Calculated properties

As measured, BaTi2O5 (C2) has a highest zone-centre phonon of 881.5 cm⁻¹ (confocal Raman). With hybrid DFT (HSE06), we obtain for BaTi2O5 in C2 (remark: without LO-TO splitting) a highest zone-center phonon of 915 cm-1. With DFT-PBEsol, we obtain for Zn2HgTe3 in I212121 (remark: without LO-TO splitting) a highest zone-center phonon of 190 cm-1. Calculations on K$_2$H$_2$S in C2/c with DFT (r2SCAN) (remark: without LO-TO splitting) yield a highest zone-center phonon of 4229 cm-1. Calculations on Ba2TiSnSe6 in Fm-3m with DFT-PBEsol (remark: without LO-TO splitting) yield a highest zone-center phonon of 232 cm-1. Calculations on ordered Mg$_{0.2}$Cd$_{0.6}$Hg$_{0.2}$Te in R3m with DFT-PBEsol (remark: without LO-TO splitting) yield a highest zone-center phonon of 259 cm-1. With SevenNet-0+D3(BJ) (machine-learned potential), we obtain for AgSbS2 in Pnma (remark: without LO-TO splitting) a highest zone-center phonon of 316 cm-1. Calculations on Nb$_3$MoRu$_2$ in Cmmm with PET-OMat-S (machine-learned potential) (remark: without LO-TO splitting) yield a highest zone-center phonon of 243 cm-1. Calculations on Hf$_2$IrAl$_3$ in R-3m with DFT-PBEsol (remark: without LO-TO splitting) yield a highest zone-center phonon of 493 cm-1. In experiments on BeSe (F-43m), the highest zone-centre phonon is 501 cm⁻¹ (film, Raman scattering). With DFT-PBEsol, we obtain for zinc-blende BeSe in F-43m (under biaxial strain of +2.4% in the (111) plane) (remark: without LO-TO splitting) a highest zone-center phonon of 503 cm-1. With WC, we obtain for RbMgH$_2$F in P4/mmm (remark: without LO-TO splitting) a highest zone-center phonon of 1127 cm-1. Measurements on NbS2 (R3m) find a highest zone-centre phonon of 450 cm⁻¹ (3-layer polytype, Raman spectroscopy). With rVV10, we obtain for 3R-NbS$_2$ in R3m (remark: without LO-TO splitting) a highest zone-center phonon of 371 cm-1. Calculations on Ca$_4$PtPd in C2/m with PET-OMat-S (machine-learned potential) (remark: without LO-TO splitting) yield a highest zone-center phonon of 187 cm-1. With PET-OMAD-S (machine-learned potential), we obtain for Hf2TiC3 in I4/mmm (remark: without LO-TO splitting) a highest zone-center phonon of 705 cm-1. With DFT-PBEsol, we obtain for Ba$_2$BiTaO$_6$ in R-3 (remark: without LO-TO splitting) a highest zone-center phonon of 761 cm-1. With vdW-DF-cx, we obtain for HfTi$_2$S$_6$ in P-31m (under biaxial strain of -1% in the (0001) plane) (remark: without LO-TO splitting) a highest zone-center phonon of 357 cm-1. With DFT-PBEsol, we obtain for CdZn3STe3 in R3m (remark: without LO-TO splitting) a highest zone-center phonon of 257 cm-1.